trigonal MgCd3Zn2S6 [P3m1]
functional: PBE
average volume per atom: 23.5 Å3/atom

monoclinic Ga7AlSb3As5 [Cm]
functional: r²SCAN
remark: doubtful: the gap is so narrow that the bands may be inverted
hole eff. mass (directional harmonic avg.): 0.098 m_e

B1 tin monocarbide
functional: r2SCAN+D3(BJ)
electronic density of states near the Fermi level (within about 0.2 eV): 0.377 states/eV per atom
Fermi velocity averaged over the Fermi surface: 6.426 10⁵ m/s

hexagonal molybdenum mononitride [P6_3/mmc], biaxially strained by +1% in the (0001) plane
functional: PBE
electronic density of states near the Fermi level (within about 0.2 eV): 0.414 states/eV per atom
E(ε) − E(0): 4.152 meV per atom
mean in-plane stress (negative in compression): 6.769 GPa

monoclinic Hf2MoTiO8 [Pm]
functional: PBEsol
remark: not the ground state
highest spin magnetic moment among all atomic sites: 1.000 Bohr magnetons

wurtzite ZnO [P63mc], +1.8% shear strain between [1-100] and [0001]
functional: PBE
mean nearest-neighbour distance: 2.002 Å
shortest center-to-vertex distance in the Zn coordination polyhedron: 2.002 Å
d_max from Zn to its first coordination shell: 2.011 Å

matlockite-type BaFI [P4/nmm], +1.6% uniaxial strain along [100], other dimensions held
functional: PBEsol
wavenumber of the lowest-lying optical phonon at the Brillouin zone centre (negative if imaginary): 63.93 cm^-1
mean high-frequency relative permittivity: 3.863
n_avg (long-wavelength limit, mean over directions): 1.966

orthorhombic MgSnO2 [Imma], uniaxial strain ∥ [010]: -3.6%
functional: r2SCAN+D3(BJ)
lattice constant a: 5.443 Å
unit-cell edge length b: 5.325 Å
lattice constant c: 8.910 Å
mass per unit volume: 4.501 g cm⁻³
mean nearest-neighbour distance: 2.019 Å
shortest center-to-vertex distance in the Mg coordination polyhedron: 1.967 Å

tetragonal scandium orthoniobate [P-4m2]
functional: PBE
computed min. direct gap: 2.137 eV
measured: ScNbO4 (monoclinic wolframite-type, P2/c): band gap 4.8 eV (powder, UV-vis diffuse reflectance)

orthorhombic Cu2NiO4 [Imma]
functional: PW91
electronic density of states near the Fermi level (within about 0.4 eV): 0.707 states/eV per atom

rhombohedral TaWCN [R3m]
functional: PBEsol
ΔEf: -0.43 eV atom⁻¹

rhombohedral Mg2AsBr [R3m]
functional: vdW-DF
remark: doubtful: the gap is so narrow that the bands may be inverted
hole eff. mass (directional harmonic avg.): 0.274 m_e

MnPt2Al [Fm-3m]
functional: rSCAN
electronic density of states near the Fermi level (within about 0.2 eV): 0.423 states/eV per atom
Fermi velocity averaged over the Fermi surface: 7.972 10⁵ m/s
degree of spin polarisation around EF: -16.90 %
highest spin magnetic moment among all atomic sites: 4.041 Bohr magnetons

cubic ordered InAs0.25P0.75 [P-43m]
functional: LDA
ΔEf: -0.22 eV atom⁻¹

low quartz (silicon(IV) oxide), biaxially strained by +2% in the (0001) plane
functional: PBE
lattice constant a: 5.130 Å
lattice constant c: 5.495 Å
mass per unit volume: 2.390 g cm⁻³
mean nearest-neighbour distance: 1.627 Å
shortest center-to-vertex distance in the O coordination polyhedron: 1.627 Å
d_max from O to its first coordination shell: 1.628 Å
measured: unstrained SiO2 (α-quartz, P3121): a = 4.913, c = 5.405 Å, density 2.6 g/cm³ (single crystal)

tetragonal LuTaN2F2 [P-4m2]
functional: HSE06@PBE
computed energy band gap: 3.60 eV

monoclinic HgPSe3 [C2/m]
functional: PBE+D3(BJ)
average nearest-neighbor distance at the 3-coordinate P site: 2.202 Å

SnGeSb4Se8, freestanding sheet
functional: r2SCAN+rVV10
remark: doubtful
CBM depth below vacuum: 5.43 eV

WMo3 [Cmmm]
functional: LDA
average volume per atom: 15.1 Å3/atom

tetragonal RbCuMnS2 [I-4m2]
functional: PBEsol
hole eff. mass (directional harmonic avg.): 1.118 m_e
highest spin magnetic moment among all atomic sites: 3.607 Bohr magnetons

monoclinic Pb3Sn2S4Se [Cm]
functional: r²SCAN
hole eff. mass (directional harmonic avg.): 0.105 m_e

orthorhombic Ta5NbC6 [Pmmm]
functional: PET-MAD-S 1.6 (machine-learned potential)
ΔEf: -0.73 eV atom⁻¹

rhombohedral NaICl2 [R-3m]
functional: PBE
ΔEf: -1.03 eV atom⁻¹

beta-iron monoboride, biaxially strained by -0.8% in the (001) plane
functional: PET-OMat-S (machine-learned potential)
E(ε) − E(0): 1.429 meV per atom
mean in-plane stress (negative in compression): -3.651 GPa